Compound	Space group	Case	Method	Remark	Result	expt.
Bi2CaMg2	P-3m1	-	SevenNet-0 (machine-learned potential)	without LO-TO splitting	top zone-centre optical mode 185 cm-1	-
AlAs6Ga5	Cm	-	HSE03	-	calculated smallest direct gap 1.029 eV	-
rhombohedral perovskite LAO	-	-	PBE+D3	-	calculated smallest direct gap 4.060 eV	band gap 5.6 eV (single crystal, optical measurement)
thallium(I) chloride	Fm-3m	[110], [001] shear strain component = +2.25%	HSE06@PBE	-	calculated band-gap energy 3.19 eV	unstrained TlCl (cubic, Pm-3m): band gap 3.2 eV
CuAl2-type chromium diantimonide	-	NSP calculation	revTPSS	-	density of states N(E) averaged over approximately E_F ± 0.4 eV 1.104 states/eV per atom	-
AlAs2B	Pmma	-	rev-vdW-DF2	-	volume 21.6 Å³ per atom	-
IrNi3Si4	Pm	-	SevenNet-0 (machine-learned potential)	without LO-TO splitting	top zone-centre optical mode 396 cm-1	-
Ga2BAs3	P3m1	at 1.5 GPa	DFT-r2SCAN	-	dilatation ΔV/V -1.678 %	-
lonsdaleite (carbon)	P6_3/mmc	-	HSE06@PBE	-	calculated smallest direct gap 6.261 eV	C (diamond, Fd-3m): smallest direct gap 7.3 eV (298 K)
CaF4Pb	P4/nmm	-	r2SCAN+D3(BJ)	-	directionally averaged hole effective mass (harmonic mean) 2.460 m_e	-
HgS2SeZn2	P3m1	-	PET-OMat-S (machine-learned potential)	-	Voigt–Reuss–Hill shear modulus 24.27 GPa; E_Hill 63.72 GPa; c11 91.74 GPa; c12 38.17 GPa; c13 35.62 GPa; c33 108.5 GPa	-
Au10BiIn	C2	-	DFT-r2SCAN	-	density of states N(E) averaged over approximately E_F ± 0.4 eV 0.281 states/eV per atom	-